| Crystal | Symmetry | Case | Functional | Remark | Result | experiment |
|---|---|---|---|---|---|---|
| tetragonal BaYFe$_2$O$_5$ | P4/mmm | - | r2SCAN+U | - | incompressibility 142 GPa | - |
| skutterudite CoSb$_3$ | - | - | r²SCAN | - | heat capacity per unit mass at constant volume and 298 K 0.222 J/g·K | - |
| orthorhombic BaCaV$_2$O$_7$ | Pnma | - | r²SCAN | - | strongest infrared line wavenumber 774 cm⁻¹; intensity of the strongest IR band 1490 km/mol; sum of infrared (IR) band intensities 7768 km/mol; maximum polar LO phonon wavenumber 1001 cm⁻¹ | - |
| CaYAl3O7 | P21 | - | HSE | - | high-frequency dielectric constant ε$_∞$ 2.97; refractive index (RI) 1.72; optical anisotropy Δn 0.010; electronic zero-frequency reflectivity R(0) 0.070; α$_e$ 14.1 Å³ per formula unit | - |
| orthorhombic Co$_5$B$_{16}$ | Pmma | - | r²SCAN | - | RMS atomic displacement (Co, a axis, 298 K) 0.055 angstrom; root-mean-square displacement of cobalt atoms along b at 298 K 0.058 angstrom; rms displacement of Co along c at 298 K 0.052 angstrom; RMS atomic displacement (B, a axis, 298 K) 0.062 angstrom; root-mean-square displacement of boron atoms along b at 298 K 0.061 angstrom; rms displacement of B along c at 298 K 0.063 angstrom | - |
| Sr2Ca2In2N | I41/amd | - | r²SCAN | - | temperature coefficient of resistivity at 300 K 0.35 % per K; resistivity ρ at T = 77 K 12 micro-ohm cm; 8 nm wire resistivity at 300 K along the best of three axes 68 micro-ohm cm; electronic mean free path λ at T = 300 K weighted by contribution to the current 7.8 nm; τ$_{Drude}$ (300 K) 16 fs; electron thermal conductivity k$_e$ at 300 K (WF law) 13 W m⁻¹ K⁻¹ | - |
| strontium hexaferrite (SrFe$_{12}$O$_{19}$) | - | - | r2SCAN+U | without LO-TO splitting | highest-frequency Γ mode without LO–TO splitting 730 cm⁻¹ | SrFe12O19 (hexagonal M-type hexaferrite, P63/mmc): highest zone-centre phonon 734 cm⁻¹ (film, 300 K, Raman) |
| orthorhombic Ba$_2$MnSe$_3$ | Pnma | at 600 K | r2SCAN+rVV10 | - | frequency below which phonons contribute 50% of κ$_L$ 37 cm⁻¹; frequency below which phonons contribute 90% of κ$_L$ 88 cm⁻¹ | - |